DFT results

KLuO2 [R-3m]
functional: r²SCAN
volume: 15.2 Å³/atom

Y12Ni2Sn3 [I4/mmm]
functional: r²SCAN
volume: 27.8 Å³/atom

GdRh3 [R-3m]
functional: r²SCAN
volume: 17.3 Å³/atom

CoHo4LiO8 [C2/m]
functional: r2SCAN+U
volume: 11.1 Å³/atom

F5RbTi [Imma]
functional: r²SCAN
volume: 16.4 Å³/atom

BaO6ThY2 [P-3m1]
functional: r²SCAN
volume: 15.4 Å³/atom

CaF6ScTl [F-43m]
functional: r2SCAN0
volume: 17.2 Å³/atom

BrLaTe [Pmmn]
functional: r2SCAN+rVV10
volume: 39.1 Å³/atom

BeSc2Si2 [P4/mbm]
functional: r²SCAN
volume: 16.2 Å³/atom

CdI2-type ferrous chloride
functional: r2SCAN+rVV10
volume: 21.0 Å³/atom
experiment: FeCl2 (R-3m): volume 21.91 Å³/atom (diffraction)

C3HgKN3 [Cmcm]
functional: r2SCAN+rVV10
volume: 18.3 Å³/atom

SrV2O6 [Cmc21]
functional: r²SCAN
volume: 15.3 Å³/atom
experiment: SrV2O6 (Pnma): volume 12.49 Å³/atom (diffraction)